Computed values

Task: estimate the HSE result for IrPTe [P213] (on the lattice of IrAsTe).
Answer: calculated lowest direct bandgap 2.168 eV

Task: estimate the DD-RSH-CAM result for orthorhombic SrCaMgAsBi [Cmc2$_{1}$] (using the SrCaMgAsSb cell parameters).
Answer: calculated lowest direct bandgap 1.348 eV

Q: What does HSE12s+SOC give for Ga3AlAs2Sb2 [R3m] (remark: doubtful: the gap is so narrow that the bands may be crossed or inverted)?
A: The calculated lowest direct bandgap is 0.137 eV.

Q: What does HSE give for cubic NaLuRuH$_{6}$ [F$\bar{4}$3m] (+2.25% [110]/[001] shear strain)?
A: The calculated lowest direct bandgap is 4.082 eV.

Q: What does HSE give for monoclinic Mg2BeHgZn2Te6 [#5] (+4.5% shear strain between [100] and [010])?
A: The calculated lowest direct bandgap is 1.947 eV.

Task: estimate the HSE result for cubic CuGaC$_{4}$N$_{4}$ [P$\bar{4}$3m] (under uniaxial strain of +0.75% in the [111] direction).
Answer: calculated lowest direct bandgap 4.786 eV

Task: estimate the HSE result for cubic Hf$_{3}$SnO$_{8}$ [P$\bar{4}$3m].
Answer: calculated lowest direct bandgap 5.921 eV

Q: What does QSGW give for rhombohedral thallium(I) hexafluorophosphate [R$\bar{3}$m]?
A: The calculated lowest direct bandgap is 11.03 eV.

Task: estimate the evGW0@r2SCAN result for monoclinic GaCl$_{2}$I [C2/m].
Answer: calculated lowest direct bandgap 6.110 eV

Task: estimate the GW (G0W0@HSE06) result for ZnO2 [Pa-3].
Answer: calculated lowest direct bandgap 5.735 eV

Q: What does HSE give for TiSiC2 [P-4m2] (at 5 GPa)?
A: The calculated lowest direct bandgap is 1.535 eV.

Task: estimate the DD-PBE0 result for PbGa2Te4 [Cccm].
Answer: calculated lowest direct bandgap 1.222 eV

Task: estimate the TPSS result for bismuthinite (bismuth(III) sulfide) (remark: doubtful: the k-points may have missed a band edge, or a crossing of bands).
Answer: calculated lowest direct bandgap 1.565 eV
When Bi2S3 (Pnma) is measured, the smallest direct gap is 1.7 eV (electrodeposited film).

Task: estimate the HSE result for rhombohedral RbInO$_{2}$ [R3m] (using the KInO$_{2}$ cell parameters).
Answer: calculated lowest direct bandgap 4.213 eV

Q: What does sX-LDA give for tetragonal InGa$_{2}$Al$_{3}$P$_{6}$ [P$\bar{4}$m2] (under an applied pressure of 1 GPa)?
A: The calculated lowest direct bandgap is 1.887 eV.

Q: What does B3LYP give for orthorhombic Sn$_{4}$Se$_{2}$STe [Cmmm] (using the Pb$_{4}$Se$_{2}$STe cell parameters)?
A: The calculated lowest direct bandgap is 0.769 eV.

Task: estimate the r²SCAN result for Zn5HgO6 [C2/m].
Answer: calculated lowest direct bandgap 0.305 eV

Task: estimate the HSE result for rhombohedral In$_{2}$Al$_{3}$P$_{2}$Sb$_{3}$ [R3m] (under an applied pressure of 2 GPa).
Answer: calculated lowest direct bandgap 0.535 eV

Q: What does HSE give for orthorhombic SnGe$_{3}$Si$_{6}$ [Imm2]?
A: The calculated lowest direct bandgap is 0.640 eV and the harmonic average of the effective mass of holes over crystal directions is 0.181 mₑ.

Task: estimate the HSE result for trigonal Hg$_{2}$ZnSSe$_{2}$ [P3m1].
Answer: calculated lowest direct bandgap 0.360 eV

Q: What does HISS give for orthorhombic Cu$_{2}$SiS$_{3}$ [Cmc2$_{1}$] (ε$_{biax}$ = +1.5% in the (010) plane)?
A: The calculated lowest direct bandgap is 3.043 eV.
Experimentally, unstrained Cu2SiS3 (Cc) has a band gap of 2.56 eV (powder).

Q: What does B1WC give for orthorhombic FrK$_{3}$Br$_{4}$ [Cmmm]?
A: The calculated lowest direct bandgap is 5.270 eV.

Task: estimate the r2SCANh result for trigonal La$_{2}$S$_{2}$Te [P$\bar{3}$m1].
Answer: calculated lowest direct bandgap 3.129 eV

Q: What does r2SCAN0 give for orthorhombic Na$_{2}$PdO$_{2}$ [Cmc2$_{1}$]?
A: The calculated lowest direct bandgap is 5.025 eV.